Calculated properties

Q: What does DFT-r2SCAN give for a (210)-oriented cubic Co2MnGe surface (Fm-3m, No. 225)?
A: The E_surf is 2.22 J/m2.

Task: estimate the r²SCAN+rVV10 result for tetragonal RhSiSb (P4/nmm, No. 129).
Answer: magnetization M 0.00 μ_B/atom

Q: What does r²SCAN+U give for Ti2NbO5 (Cc)?
A: The atomic volume is 11.2 Å3/atom.

Q: What does DFT-PBEsol give for tetragonal Ti5Co2AlC5 (P4/mmm, No. 123)?
A: The atomic volume is 10.3 Å3/atom.

Task: estimate the DFT-r2SCAN result for trigonal CoPdZrO6 (P312, No. 149).
Answer: atomic volume 10.7 Å3/atom

Task: estimate the r²SCAN+rVV10 result for trigonal Ag2Ga (P-3m1, No. 164) (treated as non-magnetic).
Answer: crystallographic density D_x 9.51 g/cc, cohesive energy (E_coh) 3.12 eV per atom and electronic DOS g(E_F) 0.296 per eV per atom

Q: What does r²SCAN+rVV10 give for orthorhombic YNiTiS5 (Pnnm, No. 58)?
A: The crystallographic density D_x is 3.88 g/cc, the E_hull (compound itself excluded from the hull) is 114 meV atom⁻¹, the cohesive energy (E_coh) is 5.06 eV per atom and the electronic DOS g(E_F) is 0.02 per eV per atom.

Task: estimate the DFT-r2SCAN result for monoclinic Sr2MgAlN3 (P2_1/c, No. 14).
Answer: magnetization M 0.00 μ_B/atom

Task: estimate the DFT-r2SCAN result for orthorhombic Ca2CoFe2N3 (Fddd, No. 70).
Answer: atomic volume 14.0 Å3/atom

Q: What does DFT-r2SCAN give for tetragonal Ca3Zr4As3 (I4/mmm, No. 139)?
A: The calculated band gap E_g is 0.00 eV.

Measurements on KFeO2 (Pbca) find an ordered moment of 3.91 μB (for Fe).
Task: estimate the DFT-r2SCAN result for trigonal KFeO2 (potassium ferrite) (P31c, No. 159).
Answer: largest local moment 3.52 μ_B, magnetisation μ_0M 0.00 T and lowest energy among non-FM spin configurations, referenced to FM -396 meV per magnetic atom

Task: estimate the DFT-r2SCAN result for the (201) surface of TaVS6 (Pm) (remark: perhaps lowered by a distortion).
Answer: E_surf 0.07 J/m2

Q: What does the RPA on formation and cohesion (on r²SCAN's orbitals) give for anti-Ruddlesden-Popper Ca4Sb2O?
A: The ACFDT-RPA formation energy is -1.81 eV per atom and the atomisation energy per atom within the random phase approximation (RPA) is 3.83 eV per atom.

Task: estimate the DFT-r2SCAN result for rhombohedral BiCu3Fe4O12 (R-3, No. 148).
Answer: largest local moment 3.69 μ_B, magnetisation μ_0M 0.83 T and lowest energy among non-FM spin configurations, referenced to FM 16 meV per magnetic atom

Q: What does DFT-r2SCAN give for MgTa2N4 (P63mc)?
A: The formation energy is -1.19 eV per atom.

Task: estimate the DFT-r2SCAN result for Mg9Nb7O24 (R3).
Answer: largest local moment 0.53 μ_B, magnetisation μ_0M 0.13 T, absolute value of the spin polarization at E_F 100 % and lowest energy among non-FM spin configurations, referenced to FM 18 meV per magnetic atom